First-principles data

LaYO3 (P3m1) by HSE06 hybrid DFT => calculated band gap E_g 5.56 eV
SrTiO3 (R3m) by GW (G0W0 from PBE) => calculated band gap E_g 3.53 eV [measured: SrTiO3 (perovskite): band gap 3.2 eV (n-type anode, band-gap light photon energy)]
InTe (R3m), at 1.5 GPa by HSE06@PBE => calculated band gap E_g 0.56 eV [measured: InTe (tetragonal TlSe-type, I4/mcm) at ambient pressure: band gap 0.4 eV (77 K, scanning tunnelling spectroscopy)]
ordered Sn0.25Si0.5Ge0.25O2 (C2), +2.4% strain applied along the [010] axis by HSE06 hybrid DFT => calculated band gap E_g 5.31 eV